DFT results

NaICl2 in R-3m by SCAN => hole mass (harmonic mean over directions) 1.568 m_e
CuPt-ordered InGaSb2 in R3m, +2% biaxial strain in the (11-20) plane by PW91 => density of states within about 0.2 eV of the Fermi level 0.031 states/eV per atom
AuPdCoFe₃ in Amm2 by r2SCAN meta-GGA => density of states within about 0.2 eV of the Fermi level 0.584 states/eV per atom, spin polarisation near the Fermi level -56.22 %, largest spin moment on one atom 3.108 μB
Ta2NbSi6 in C222, +1% biaxial strain in the (001) plane by DFT (PBE) (remark: doubtful: the average over energy may be far from the value at the Fermi level itself, and can even change the other way) => density of states within about 0.2 eV of the Fermi level 0.361 states/eV per atom
Pb2Bi in P6/mmm by LAK (remark: doubtful) => density of states within about 0.2 eV of the Fermi level 0.684 states/eV per atom, mean Fermi velocity 9.296 10⁵ m/s
GaB₂N₃ in R32 by r2SCAN+D3(BJ) (remark: doubtful) => hole mass (harmonic mean over directions) 0.849 m_e
Ti₂VHfO₈ in Cmmm by DFT (PBEsol) => formation energy -2.97 eV per atom
GeTiO₃ in R3̄ by MACE-MPA-0 (machine-learned potential) => formation energy -2.43 eV per atom
AlGaSc₂ in Cmmm, biaxial ε∥ = +2.4%, (100) plane by PET-OMAD-S (machine-learned potential) => volume 19.0 Å³ per atom
Pt₂ThSi₂ in P4/nmm, biaxial ε∥ = -1%, (001) plane by r2SCAN meta-GGA (remark: without LO-TO splitting) => highest zone-center phonon 372 cm⁻¹
CuInS₂ in P3m1, using the ScCuS₂ cell parameters by WC => computed band gap 0.25 eV; vs measured: unstrained CuInS2 (I-42d): band gap 1.5 eV (optical absorption and thermoreflectance)
CZTS (Cu₂ZnSnS₄) in I4̄2m by DFT (PBE) => formation energy -0.46 eV per atom; vs measured: Cu2ZnSnS4 (I-4): formation enthalpy -467.6 kJ/mol
Mo₃NbN₄ in P3̄m1 by DFT (PBEsol) => density of states within about 0.4 eV of the Fermi level 0.449 states/eV per atom
Al₃Hf₂C₄ in P6₃/mmc by DFT (PBE) => formation energy -0.54 eV per atom
Ni₂Fe in Fmmm by LAK => magnetic moment 1.44 μB per atom; vs measured: Ni2Fe (alloy, Fm-3m): saturation moment per atom 1.444 μB (2 K, SQUID)
In₈PAs₇ in R3, uniaxially strained by -1.5% along [11̄00] by PET-OMat-S+D3(BJ) (machine-learned potential) => volume 25.3 Å³ per atom
Ge2SbAsS5 in P3m1 by rev-vdW-DF2 => electron effective mass 0.59 electron masses
BiNbLi₂O₆ in R3 by DFT (PBE) => volume 12.4 Å³ per atom
Bi₂AlGa in P3m1 by r2SCAN meta-GGA => computed band gap 0.00 eV
CoNiGe2 in Pmn21, -1% biaxial strain in the (001) plane by PET-OMAD-S (machine-learned potential) => volume 12.8 Å³ per atom
calcite-type strontium carbonate in R3̄c by DFT (PBEsol) => mean electronic relative permittivity 2.671, long-wavelength refractive index (mean over directions) 1.634, birefringence (extraordinary less ordinary index) -0.175; vs measured: SrCO3 (aragonite type, Pnma): refractive index 1.62 (average over the principal directions); SrCO3 (strontianite, Pnma): size of the birefringence 0.148 (at 589 nm, gamma minus alpha)
CrWTaC in P3̄m1, uniaxially strained by +2.4% along [0001] by PET-MAD-S 1.6 (machine-learned potential) => volume 13.2 Å³ per atom
PdNi in R3̄m by EAM (force field) => volume 13.2 Å³ per atom
CuMgO₂ in P6̄m2, biaxial ε∥ = -1%, (0001) plane by r2SCAN meta-GGA (remark: doubtful: the k-mesh, or the interpolation on it, may be too coarse) => mean distance to the nearest neighbour 2.004 Å, shortest distance from Cu to its first shell of neighbours 2.004 Å, longest distance from Cu to its first shell of neighbours 2.050 Å